DFT results

With r2SCAN meta-GGA, we obtain for TiMo3 in Cmmm an atomic volume of 15.7 Å3/atom.
Calculations on BaAlGeH in P3m1 (biaxially strained by -1% in the (0001) plane) with BLYP yield an atomic volume of 23.0 Å3/atom. Experiment gives unstrained BaAlGeH (P3m1) a volume of 21.32 Å³/atom (300 K, diffraction).
Calculations on scheelite-type barium tungstate in I4₁/a with DFT-LDA yield an atomic volume of 15.8 Å3/atom.
Calculations on B₂NAs in P4̄m2 (uniaxially strained by +1.5% along [110]) with PET-OMat-S (machine-learned potential) yield an atomic volume of 9.8 Å3/atom.
With DFT-LDA, we obtain for ZrNbCN in I4₁md an atomic volume of 11.4 Å3/atom.
Calculations on A-lanthanum oxide (5 GPa) with PBEsol+D3(BJ) yield an atomic volume of 15.0 Å3/atom. As measured, La2O3 (Ia-3) at ambient pressure has a volume of 18.62 Å³/atom (diffraction).
Calculations on Na₃LiBr₄ in Pm3̄m with DFT (PBE) yield an atomic volume of 26.0 Å3/atom.
With DFT (PBEsol), we obtain for fcc lanthanum an atomic volume of 33.9 Å3/atom. When it is measured, the volume is 37.13 Å³/atom (diffraction).
Calculations on LiNbO₂ (lithium niobite) in P6₃/mmc (biaxially strained by +0.75% in the (0001) plane) with DFT (PBEsol) yield an atomic volume of 9.5 Å3/atom. In experiments on unstrained LiNbO2 (P63/mmc), the volume is 9.66 Å³/atom (diffraction).
With SCAN, we obtain for A15 Ta₃Au in Pm3̄n an atomic volume of 17.2 Å3/atom. In experiments on it, the volume is 17.78 Å³/atom (diffraction).
With DFT (PBE), we obtain for TaCoCuAl in P4mm an atomic volume of 13.5 Å3/atom.
Calculations on YAlN₂ in P3m1 with DFT (PBE) yield an atomic volume of 14.4 Å3/atom.
Calculations on PtAl₄ in I4/mmm with r2SCAN meta-GGA yield an atomic volume of 15.4 Å3/atom.
With r2SCAN meta-GGA, we obtain for hexagonal close-packed lutetium (uniaxially strained by +2% along [0001]) an atomic volume of 29.4 Å3/atom. As measured, unstrained Lu (P63/mmc) has a volume of 29.50 Å³/atom (diffraction).
With DFT (PBEsol), we obtain for cubic BAs in F-43m (at 2.5 GPa) an atomic volume of 13.4 Å3/atom. As measured, BAs (F-43m) at ambient pressure has a volume of 13.63 Å³/atom (diffraction).
Calculations on B₂NP in P4̄m2 (biaxially strained by -1.5% in the (001) plane) with PET-MAD-S 1.6+D3(BJ) (machine-learned potential) yield an atomic volume of 8.3 Å3/atom.